AlBNP (Pmm2) was studied in r²SCAN (remark: doubtful: the gap is so narrow that the bands may be crossed or inverted), where its calculated direct band gap equals 0.059 eV.
KBiTi₂O₆ (Fm-3m) (at 6 GPa) was studied in GGA-PBE, where its calculated direct band gap equals 1.774 eV. In the lab, K0.5Bi0.5TiO3 (alloy, P4mm) at ambient pressure shows an optical gap of 3.01 eV (ceramic, direct, (αhν)^2 plot, UV-visible Tauc plot).
Within HSE06, NaBr (Fm-3m) (on the lattice of AgBr) is found to have a calculated direct band gap of 5.536 eV. Measurements on unstrained NaBr (Fm-3m) find a band gap of 7.1 eV.
Within GGA-PBEsol, ScYO₃ (R3c) (on the lattice of ScBiO3) is found to have a calculated direct band gap of 4.039 eV.
Sc₂Ga₂AlN₅ (I-4m2) was studied in HSE06, where its calculated direct band gap equals 3.466 eV.
Within rSCAN, 2H-SiC (P63mc) (-1.5% uniaxial strain along [0001]) is found to have a calculated direct band gap of 4.341 eV. Measurements on unstrained SiC (cubic, F-43m) find a smallest direct gap of 6.0 eV (300 K).
Within HSE06@PBE, antifluorite dilithium telluride is found to have a calculated direct band gap of 3.932 eV.
MgS₂ (R-3m) (+4.5% shear strain between [0001] and [1-100]) was studied in PBE+D3, where its calculated direct band gap equals 1.045 eV.
BaGaBO₃Cl₂ (P6₃/m) was studied in GGA-PBEsol, where its calculated direct band gap equals 4.288 eV.
Within PBE0@PBE, a sheet of Hf3ZrSe8 (+2.25% biaxial strain in its plane) is found to have a calculated direct band gap of 2.371 eV.
Within r2SCAN+D3(BJ), In₄Se₃S (P3m1) is found to have a calculated direct band gap of 0.941 eV.
cubic boron nitride was studied in LDA, where its calculated direct band gap equals 8.819 eV. When BN (hexagonal (h-BN), P63/mmc) is measured, the smallest direct gap is 6.45 eV (film, doped, 300 K, photocurrent excitation spectroscopy).
Within HSE06@PBE, Ga₂PCl (P-6m2) is found to have a calculated direct band gap of 1.487 eV.
PbSi5C6 (P3m1) was studied in HSE06@PBE, where its calculated direct band gap equals 1.756 eV.
C40 chromium disilicide (-1.2% uniaxial strain along [0001]) was studied in GW (G0W0@PBE), where its calculated direct band gap equals 0.656 eV. In the lab, unstrained CrSi2 (P6222) shows a smallest direct gap of 0.67 eV (optical absorption).
CuAgCl₂ (P-4m2) (at 4 GPa) was studied in GW (G0W0@PBE), where its calculated direct band gap equals 1.161 eV.
Within GGA-PBEsol, Ga₅AlN₆ (P31m) (+1.5% biaxial strain in the (0001) plane) is found to have a calculated direct band gap of 1.867 eV.
Within GW (G0W0@PBEsol), NbNO (I41md) (at 4 GPa) is found to have a calculated direct band gap of 2.258 eV. In experiments on NbNO (P21/c), the band gap is 2.1 eV (film).
InBN₂ (Amm2) was studied in r2SCAN+rVV10, where its calculated direct band gap equals 2.044 eV.
Within HSE06@PBE, InGa₇P₈ (P3m1) (+1% biaxial strain in the (0001) plane) is found to have a calculated direct band gap of 1.606 eV.
galena (lead sulphide) (Fm-3m) (+1.5% uniaxial strain along [001]) was studied in GW (G0W0@PBE), where its calculated direct band gap equals 0.667 eV. Experiment gives unstrained PbS (rocksalt, Fm-3m) a smallest direct gap of 0.41 eV (300 K, direct).
CaZn3S4 (Amm2) was studied in HSE06@PBE, where its calculated direct band gap equals 3.027 eV.
AlGa₄P₃As₂ (R3m) was studied in GGA-PBEsol, where its calculated direct band gap equals 1.211 eV.
hafnium zirconate (Pc) was studied in LDA, where its calculated direct band gap equals 4.150 eV.